First-principles data

| crystal | symmetry | method | bulk modulus [GPa] | observed |
|---|---|---|---|---|
| TiSiO4 | No. 65 | rigid-ion Morse (force field) | 268 | - |
| HfZn2Si | No. 123 | GGA-PBEsol | 125 | - |
| ZrPd5Ga | No. 123 | GGA-PBEsol | 175 | - |
| K2Zn2AsSb | No. 187 | PET-OMat-S (machine-learned potential) | 27 | - |
| LiSr2AuO4 | P4/mmm | SevenNet-0 (machine-learned potential) | 84 | - |
| SrCaF2 | No. 166 | PET-MAD-S 1.6 (machine-learned potential) | 47 | - |
| Mg2SnGeP4 | No. 82 | GGA-PBEsol | 64 | - |
| Zr2TaN3 | No. 71 | GGA-PBEsol | 297 | - |
| CsAg2RhF6 | No. 148 | GGA-PBEsol | 41 | - |
| Lu6Al2O | No. 225 | HSE03 | 69 | - |
| half-Heusler ZrRhBi | - | GGA-PBEsol | 137 | - |
| Cs2LuAgBr6 | No. 225 | MACE-MPA-0 (machine-learned potential) | 21 | - |
| W2SnP | No. 99 | PET-OMAD-S (machine-learned potential) | 165 | - |
| Ge3SnTe4 | No. 166 | MACE-MPA-0 (machine-learned potential) | 45 | Ge3SnTe4 (alloy, R3m): bulk modulus = 34 GPa (resonant ultrasound spectroscopy at room temperature) |
| SrCuGa | No. 194 | GGA-PBEsol | 49 | - |
| NiAl4Si | No. 123 | HSE06 | 102 | - |